{"formula": "Al4 Ir1 Ni2 Rh1", "sg": "Pmm2", "xc": "DFT (r2SCAN)", "cell volume per atom [Å^3/atom]": 12.6}
{"formula": "Au1 K5 P2", "sg": "R3̄m", "xc": "rMGGAC", "calculated Eg [eV]": 1.84}
{"formula": "Cd2 Mg2 S1 Se5 Zn2", "sg": "C2", "xc": "DFT (LDA)", "remark": "doubtful: it includes the strain energy of another functional's geometry", "E_f [eV per atom]": -0.83}
{"formula": "hcp cadmium metal", "xc": "SOGGA", "DOS near EF (about ±0.2 eV) [states/eV per atom]": 0.223, "average Fermi velocity [10⁵ m/s]": 13.98, "direction-averaged ωp [eV]": 8.083, "free-carrier plasma energy in the ab plane [eV]": 7.734, "c-axis Drude plasma frequency [eV]": 8.739, "product of resistivity and electron mean free path, averaged over directions [10⁻¹⁶ Ω m²]": 11.86}
{"formula": "ordered LaNi₄Si₀.₅Ge₀.₅", "sg": "Immm", "xc": "DFT-PBEsol", "DOS near EF (about ±0.4 eV) [states/eV per atom]": 0.628, "polycrystalline shear modulus in the Voigt-Reuss-Hill approximation [GPa]": 58.41, "aggregate Young's modulus Y (VRH) [GPa]": 155.2, "maximum zone-centre phonon frequency ω_max of the modelled cell [cm^-1]": 358.1, "mixing energy relative to LaNi₄Si and LaNi₄Ge in the Cmmm structure [meV per atom]": 0.081, "Poisson's ratio (Hill)": 0.329}
{"formula": "Pd4 Ru2 Sc3 Zr3", "sg": "I4/mmm", "case": "-0.8% biaxial strain in the (110) plane", "xc": "DFT-PBEsol", "cell volume per atom [Å^3/atom]": 17.1}
{"formula": "Co1 Nb1 O3", "sg": "R3̄", "xc": "hybrid DFT (HSE06)", "remark": "not the ground state", "highest spin magnetic moment among all atomic sites [Bohr magnetons]": 2.435}
{"formula": "Bi3SbSi2O10", "sg": "P1", "xc": "MACE-MPA-0+D3(BJ) (machine-learned potential)", "remark": "doubtful: the cell is unstable against strain in DFT", "polycrystalline shear modulus in the Voigt-Reuss-Hill approximation [GPa]": 47.09, "aggregate Young's modulus Y (VRH) [GPa]": 116.2, "Poisson's ratio (Hill)": 0.234, "longitudinal sound speed in the polycrystalline material [km/s]": 4.349, "shear sound speed (polycrystalline) [km/s]": 2.563, "Debye temperature from elastic constants [K]": 351.1}
{"formula": "O1 Sc1 Ti1", "sg": "P4/nmm", "xc": "DFT-PBEsol", "K0 [GPa]": 158}
{"formula": "S1 Se2 Te3 Zn6", "sg": "P3m1", "xc": "PET-OMAD-S (machine-learned potential)", "softest optical mode frequency at q = 0 (negative if unstable) [cm^-1]": 26.87, "average lattice thermal conductivity at room temperature [W/(m·K)]": 7.077, "lattice contribution to the thermal conductivity normal to the c axis at room temperature [W/(m·K)]": 7.719, "c-axis phonon thermal conductivity κph at room temperature [W/(m·K)]": 5.795, "mean phonon thermal conductivity κph at room temperature, excluding phonon-isotope scattering [W/(m·K)]": 7.326}
{"formula": "Ti6O", "sg": "P-31m", "xc": "DFT-PBEsol", "E_f [eV per atom]": -0.86}
{"formula": "Ag4 Ni1 Sn1", "sg": "C2/m", "xc": "HSEsol", "calculated Eg [eV]": 0.00}
{"formula": "Ba1 Se4 W1", "sg": "I4₁/amd", "xc": "DD-RSH-CAM", "calculated Eg [eV]": 2.23}
{"formula": "Cs2NaAsCl6", "sg": "Fm-3m", "xc": "DFT (r2SCAN)", "cell volume per atom [Å^3/atom]": 29.0}
{"formula": "ordered Si₀.₁₂₅Ge₀.₈₇₅", "sg": "P4̄m2", "case": "at 8 GPa", "xc": "DFT (LDA)", "softest optical mode frequency at q = 0 (negative if unstable) [cm^-1]": 51.95}
{"formula": "In2AlGaS4", "sg": "I-42m", "xc": "DFT (r2SCAN)", "E_f [eV per atom]": -0.88}
{"formula": "Ge3 S1 Se2 Y6", "sg": "C2/m", "xc": "WC", "remark": "doubtful: it includes the strain energy of another functional's geometry", "mixing energy relative to Y₂GeSe and Y₂GeS in the R3̄m structure [meV per atom]": 4.115}
{"formula": "Mg1 S2 Se1 Zn2", "sg": "I4̄m2", "xc": "WC", "E_f [eV per atom]": -0.95}
{"formula": "In1 Sn1", "sg": "P4/mmm", "case": "+1% uniaxial strain along [100]", "xc": "DFT-PBEsol", "remark": "doubtful: the k-mesh, or the interpolation on it, may be too coarse", "softest optical mode frequency at q = 0 (negative if unstable) [cm^-1]": 26.00}
{"formula": "ordered Cd₀.₂Hg₀.₄Zn₀.₄Se", "sg": "R3m", "xc": "PET-OMAD-S (machine-learned potential)", "remark": "without LO-TO splitting", "highest optical phonon frequency at Γ [cm^-1]": 222}
{"formula": "Mo5 Sc1", "sg": "C2/m", "case": "+0.75% biaxial strain in the (001) plane", "xc": "WC", "cell volume per atom [Å^3/atom]": 16.2}
{"formula": "ordered Cs₀.₅Rb₀.₅SbS₀.₅Te₁.₅", "sg": "P1", "xc": "DFT-PBEsol", "cell volume per atom [Å^3/atom]": 40.1}
{"formula": "Cd1 Pb4 S2 Se3", "sg": "Imm2", "case": "on the lattice of CdHg4S2Se3", "xc": "hybrid DFT (HSE06)", "calculated Eg [eV]": 0.35}
{"formula": "Cu4 Si1", "sg": "I4/m", "xc": "PET-MAD-S 1.6 (machine-learned potential)", "polycrystalline shear modulus in the Voigt-Reuss-Hill approximation [GPa]": 52.02, "aggregate Young's modulus Y (VRH) [GPa]": 138.9, "elastic modulus C11 [GPa]": 199.9, "elastic modulus C12 [GPa]": 102.9, "elastic modulus C13 [GPa]": 119.9, "elastic modulus C33 [GPa]": 177.8}
{"formula": "Au2 Rh1 Sc1", "sg": "I4/mmm", "xc": "DFT (r2SCAN)", "theoretical density [g/cc]": 13.52, "mean nearest-neighbor separation [Å]": 2.772, "length of lattice vector a [Å]": 3.920, "lattice constant c [Å]": 8.662, "average Au-site bond length (12 nearest neighbors) [Å]": 2.871}
{"formula": "α′-Ag₃In", "xc": "WC", "DOS near EF (about ±0.2 eV) [states/eV per atom]": 0.296, "average Fermi velocity [10⁵ m/s]": 12.21}
{"formula": "Ba1 Cu1 Ge3", "sg": "Fmm2", "xc": "DFT (LDA)", "cell volume per atom [Å^3/atom]": 20.1}
{"formula": "Bi1 Br1 Ca1 Mg1", "sg": "R3̄m", "xc": "HSE06+D3", "theoretical density [g/cc]": 4.738, "mean nearest-neighbor separation [Å]": 2.920, "length of lattice vector a [Å]": 4.627, "lattice constant c [Å]": 40.07, "average Br-site bond length (3 nearest neighbors) [Å]": 2.978}
{"formula": "Ba2 Cd1 O6 W1", "sg": "I4/m", "xc": "DFT-PBEsol", "remark": "without LO-TO splitting", "highest optical phonon frequency at Γ [cm^-1]": 815, "lab value": "Ba2 Cd1 O6 W1 (Fm-3m): highest zone-centre phonon 845 cm⁻¹ (powder, Raman)"}
{"formula": "Ag4 Au1", "sg": "Immm", "xc": "hybrid DFT (HSE06)", "E_f [eV per atom]": -0.03}
{"formula": "PdAl2", "sg": "Fm-3m", "case": "+2.25% shear strain between [110] and [001]", "xc": "PET-MAD-S 1.6 (machine-learned potential)", "remark": "without LO-TO splitting", "highest optical phonon frequency at Γ [cm^-1]": 274}
{"formula": "Ca1 Cu3 Mg2", "sg": "P4/mmm", "xc": "PET-OMat-S (machine-learned potential)", "elastic modulus C44 [GPa]": 30.44, "Poisson's ratio (Hill)": 0.310}